Simulation summary

Calculations on Cs$_2$AgBiF$_6$ (Fm-3m, No. 225) with DFT (PBEsol) (remark: doubtful) yield a lowest zone-center optical phonon frequency (negative if imaginary) of 17.50 cm-1.

With DFT (PBEsol), we obtain for Na$_2$SnWO$_6$ (R-3, No. 148) (-0.75% biaxial strain in the (0001) plane) a theoretical electronic band gap of 2.92 eV.

As measured, CuF2 (monoclinic distorted rutile, P21/c) has an ordered moment of 0.75 μB (for Cu, neutron powder diffraction). Calculations on copper(II) fluoride (Pbca, No. 61) with rVV10 yield a largest atomic spin magnetic moment of 0.641 μ_B.

Experiment gives Si (Fd-3m) a shear modulus of 64.1 GPa and a Young's modulus of 160 GPa (roughly). Experiment gives Si (cubic, Fd-3m) a Poisson's ratio of 0.28. With GFN1-xTB (tight binding), we obtain for β-tin silicon (I4$_1$/amd, No. 141) an electronic density of states near the Fermi level (within about 0.2 eV) of 0.533 states/eV per atom, a Fermi velocity averaged over the Fermi surface of 8.090 10⁵ m/s, a VRH shear modulus G of 67.15 GPa, a Hill-averaged Young's modulus of 169.7 GPa, an E − E(diamond structure) of 398.9 meV atom⁻¹ and a Poisson's ratio ν$_H$ in the Hill approximation of 0.264.

With MACE-MPA-0 (machine-learned potential), we obtain for MoSi$_4$C$_5$ (P3m1, No. 156) a V/N of 11.0 Å³ per atom.

Calculations on K$_4$ZnP$_2$ (R-3m, No. 166) (+0.5% biaxial strain in the (0001) plane) with SevenNet-l3i5 (machine-learned potential) yield a ΔE vs. the undeformed cell of 0.225 meV atom⁻¹ and a ⟨σ$_∥$⟩ (tension positive) of 0.201 GPa.

Calculations on SrPd$_2$As$_2$ (I4/mmm, No. 139) (at 4 GPa) with DFT (PBE) yield an electronic density of states near the Fermi level (within about 0.2 eV) of 0.384 states/eV per atom.

With PBE+D3(BJ), we obtain for ZnCu2P2 (I4/mmm) a formation energy from the elements of 0.09 eV atom⁻¹.

Calculations on RuCoNi (Cm) (+2.4% biaxial strain in the (100) plane, other dimensions held) with DFT (PBEsol) yield a magnetic moment per atom of 0.63 Bohr magnetons per atom.

Calculations on CaCdF$_4$ (R-3m, No. 166) with DFT-LDA (remark: doubtful) yield a hole effective mass m$_h$* harmonically averaged over directions of 3.724 m₀.

Calculations on Sr3TiRuO7 (I4mm) (on the lattice of Sr3HfRuO7) with DFT (PBE) (remark: doubtful) yield an electronic density of states near the Fermi level (within about 0.4 eV) of 0.241 states/eV per atom.

With PBE+D3(BJ), we obtain for Mo$_2$Re$_2$S$_7$Se (P3m1, No. 156) (+1.5% biaxial strain in the (0001) plane) an electronic density of states near the Fermi level (within about 0.4 eV) of 0.445 states/eV per atom, a ΔE vs. the undeformed cell of 3.959 meV atom⁻¹ and a ⟨σ$_∥$⟩ (tension positive) of 2.584 GPa.

Calculations on PtIr (P-3m1, No. 164) with SCAN (remark: doubtful: it includes the strain energy of another functional's geometry) yield a formation energy from the elements of 0.13 eV atom⁻¹.

Calculations on tetragonal spinel lithium zinc niobate (+0.8% uniaxial strain along [001]) with vdW-DF-cx yield a CBM effective mass of 0.92 m₀.

With HSE06@PBE, we obtain for Cd$_2$Sn$_2$S$_3$Se (Cm, No. 8) a theoretical smallest direct gap of 1.047 eV.

With rigid-ion Morse (force field), we obtain for MgZnSi$_2$O$_6$ (Cm, No. 8) a V/N of 10.0 Å³ per atom.

With DFT (PBE), we obtain for In$_3$Ga$_3$As$_5$Sb (Cm, No. 8) (+2.25% uniaxial strain along [010]) a lattice parameter along the a axis of 14.10 angstrom, a b of 4.363 angstrom, a unit cell dimension c of 11.99 angstrom, a density of 5.207 g/cm^3, a nearest-neighbor distance averaged over all atoms of 2.579 angstrom and a d$_{min}$(Sb–first shell) of 2.670 angstrom.

With TPSS, we obtain for Hf$_3$NbO$_8$ (Pm-3m, No. 221) (at 4.5 GPa) (remark: doubtful: the average over energy may be far from the value at the Fermi level itself, and can even change the other way) an electronic density of states near the Fermi level (within about 0.4 eV) of 0.326 states/eV per atom.

Calculations on SnSSe (C2/m, No. 12) (+1% uniaxial strain along [010]) with PET-OMAD-S+D3(BJ) (machine-learned potential) yield a ΔE vs. the undeformed cell of 0.608 meV atom⁻¹ and a longitudinal stress in uniaxial tension (+) or compression (−) of 0.870 GPa.

With DFT (PBE), we obtain for Hf$_2$SiN$_4$ (I-42d, No. 122) (+2.4% biaxial strain in the (001) plane, other dimensions held) a theoretical electronic band gap of 1.68 eV.

With PET-OMat-S (machine-learned potential), we obtain for Zr$_5$Al$_2$C$_3$ (R-3m, No. 166) a lowest zone-center optical phonon frequency (negative if imaginary) of 56.78 cm-1.

Calculations on Ti2ZrTaSi4 (Pm) with DFT (PBE) yield a density of 6.358 g/cm^3, a nearest-neighbor distance averaged over all atoms of 2.519 angstrom, a lattice parameter along the a axis of 5.100 angstrom, a b of 3.713 angstrom, a unit cell dimension c of 6.624 angstrom and a ∠(a, c) of the conventional cell of 90.72 deg.

With DFT (PBEsol), we obtain for Sr$_2$ScNbO$_6$ (Amm2, No. 38) (+3% biaxial strain in the (010) plane) (remark: doubtful) a CBM effective mass of 1.07 m₀.

Calculations on Na$_2$TaNbP$_4$ (C2/m, No. 12) with PET-OMat-S (machine-learned potential) yield a VRH shear modulus G of 23.31 GPa and a Hill-averaged Young's modulus of 61.55 GPa.

Calculations on In$_2$NAs (R3m, No. 160) (-1% biaxial strain in the (0001) plane) with DFT (PBE) yield an electronic density of states near the Fermi level (within about 0.2 eV) of 0.199 states/eV per atom, a Fermi velocity averaged over the Fermi surface of 3.711 10⁵ m/s, a ΔE vs. the undeformed cell of 1.737 meV atom⁻¹ and a ⟨σ$_∥$⟩ (tension positive) of -1.267 GPa.

With DFT-LDA, we obtain for TaNb$_5$N$_6$ (P-6m2, No. 187) an electronic density of states near the Fermi level (within about 0.4 eV) of 0.212 states/eV per atom.

In the lab, unstrained PbTiO3 (tetragonal perovskite (E2_1), P4mm) shows a = 3.9, c = 4.14 Å. In the lab, unstrained PbTiO3 (tetragonal perovskite, P4mm) shows a density of 7.97 g/cm³. Calculations on tetragonal lead titanate (-0.5% biaxial strain in the (001) plane) with DFT (PBE) yield a lattice parameter along the a axis of 3.823 angstrom, a unit cell dimension c of 4.809 angstrom, a density of 7.161 g/cm^3, a nearest-neighbor distance averaged over all atoms of 1.991 angstrom, a d$_{min}$(Pb–first shell) of 2.486 angstrom and a maximum first-shell bond length around lead of 2.486 angstrom.

Calculations on WMoS$_4$ (R3m, No. 160) (+2.4% biaxial strain in the (0001) plane, other dimensions held) with GFN1-xTB (tight binding) (remark: doubtful: it relaxed to a cell whose proportions differ from the given one's by over 8%) yield a hole effective mass m$_h$* harmonically averaged over directions of 0.631 m₀, a ΔE vs. the undeformed cell of 12.88 meV atom⁻¹ and a ⟨σ$_∥$⟩ (tension positive) of 4.825 GPa.

As measured, WN (P-6m2) has a volume of 10.23 Å³/atom (diffraction). Calculations on WN (P63/mmc) with DFT (PBE) yield a V/N of 10.3 Å³ per atom.

With DFT (PBEsol), we obtain for YInB2N4 (Pmmm) a V/N of 10.5 Å³ per atom.

Calculations on Hf$_{2}$SrBaO$_{6}$ (P4/mmm) (+2.4% [110] uniaxial strain) with PET-OMat-S (machine-learned potential) yield a V/N of 14.7 Å³ per atom.

Calculations on TaNbS$_3$Se (P3m1, No. 156) (+1.6% biaxial strain in the (0001) plane) with optB88-vdW yield an electronic density of states near the Fermi level (within about 0.2 eV) of 0.876 states/eV per atom.